Computed values

As measured, In0.5Al0.5N (alloy, wurtzite, P63mc) has an optical gap of 2.56 eV (film, sputtered on sapphire, degenerate n-type 10^20-10^21 cm-3, Burstein-Moss shifted). trigonal ordered In₀.₅Al₀.₅N (P3m1) (+1.6% strain along the [11̄00] axis, no transverse cell relaxation) was studied in r²SCAN, where its calculated minimum direct band gap equals 1.326 eV. Within HSE06+D3, CS2 (Cmce) (at 3 GPa) is found to have a calculated minimum direct band gap of 3.408 eV. Experimentally, unstrained CdF2 (Fm-3m) has a smallest direct gap of 8.7 eV. fluorite CdF2 (Fm-3m) (-0.75% uniaxial strain along [111]) was studied in HSE06, where its calculated minimum direct band gap equals 5.709 eV. Within HSE06, orthorhombic Be₂Cd₃STe₄ (Imm2) (under 4 GPa) is found to have a calculated minimum direct band gap of 1.999 eV. InGa6N7 (R3m) was studied in HSE06, where its calculated minimum direct band gap equals 1.878 eV. Within PBE0+SOC, monoclinic SrBi₂O₄ (C2/m) is found to have a calculated minimum direct band gap of 4.361 eV. As measured, Sn3N4 (Fd-3m) has a band gap of 1.6 eV (powder, soft X-ray absorption and emission spectroscopy). rhombohedral Sn₃N₄ (R3̄m) was studied in HSE06, where its calculated minimum direct band gap equals 0.988 eV. Within HSE06, tetragonal γ-LiAlO₂ is found to have a calculated minimum direct band gap of 6.563 eV.